Within PBEsol, O7 P2 V1 (space group P21/c) is found to have an atomic volume of 13.1 A^3/atom. Experimentally, O7 P2 V1 (P21) has a volume of 12.38 Å³/atom (diffraction).

h-BN-type MgO (uniaxial [0001] strain of +0.75%) was studied in WC, where its calculated energy band gap equals 3.14 eV. In experiments on unstrained MgO (rock-salt, Fm-3m), the band gap is 7.8 eV (approximate).

In2 P1 Sb1 (space group P-4m2) was studied in PBE+D3, where its lowest optical phonon frequency at Γ (imaginary shown as negative) equals 34.32 cm-1.

Within PBEsol, Cd3 Se2 Te2 Zn1 (space group Cmm2) is found to have a calculated energy band gap of 0.33 eV.

HfSi (space group Pm-3m) was studied in PBE (remark: doubtful), where its Fermi-surface average of vF equals 3.174 10⁵ m/s.

Within LDA, C5 Ge3 (space group Cm) is found to have an atomic volume of 12.3 A^3/atom.

Al1 V3 (space group Pm-3n) was studied in SevenNet-l3i5 (machine-learned potential), where its ΔHf equals -0.14 eV/atom.

La1 Ru6 Si4 Y1 (space group Pmmm) (-1% isotropic strain within the (010) plane) was studied in PBEsol, where its longest Si bond length in the first coordination shell equals 2.414 Å and its out-of-plane strain normal to (010) equals 0.951 %.